Computed values

PbInCl3 [#161] by r2SCAN+rVV10 -> net magnetic moment 0.00 μB/atom
Ra3Al2N4 [Pnna] by GGA-PBEsol -> net magnetic moment 0.00 μB/atom
Li2GeO3 [#36], temperature: 300 by Boltzmann equation in PET-MAD, on a structure that the potential relaxed and DFT didn't -> mean lattice thermal conductivity at 300 K by the Boltzmann equation in a learned potential 13.15 W/(m K), lattice thermal conductivity in its best direction at 300 K by the Boltzmann equation in a learned potential 17.11 W/(m K), lattice thermal conductivity in its worst direction at 300 K by the Boltzmann equation in a learned potential 9.68 W/(m K), ratio of the best direction's lattice thermal conductivity to the worst's at 300 K by the Boltzmann equation in a learned potential 1.77, mean lattice thermal conductivity with one isotope of each element at 300 K by the Boltzmann equation in a learned potential 13.55 W/(m K), mean width of the phonons, as a share of their frequency, at 300 K by the Boltzmann equation in a learned potential 1.4 %
PtMoS [#129] by PBEsol with the coupling to phonons -> Sommerfeld coefficient γ 5.10 mJ/(mol K²)
TiOF2 [#9] by r2SCAN+rVV10 -> volume 12.3 Å³/atom
Zn2PCl [#122] by DD-r2SCANH with spin-orbit coupling -> excess of the least direct gap over the band gap by DD-r2SCANH 0.12 eV
Cs2LuAuI6 [Fm-3m] by HSE -> calculated least direct gap 2.33 eV
Zn3NbN4 [#215] by r²SCAN -> largest atomic moment 0.19 μB, magnetisation 0.12 T, size of the spin polarisation at Fermi level 96 %, lead of parallel spins over the best other order 8 meV per magnetic atom
Ni3Si7P10 [#8] by r²SCAN -> energy above competing phases 17 meV/atom, states at Fermi level 0.31 per eV per atom
RuRhAs2 [#11] by anisotropic Eliashberg theory in r2SCAN -> superconducting temperature by anisotropic Eliashberg theory in r2SCAN 1.3 K
CaNi2As2 [#139] by r2SCAN, from the Fermi surface -> mean plasma frequency 4.85 eV; vs experiment: plasma energy 4.34 eV (single crystal, in the basal plane, 300 K, ab-plane reflectance)
NaZnNb3O9 [#148] by r²SCAN -> formation energy -2.62 eV/atom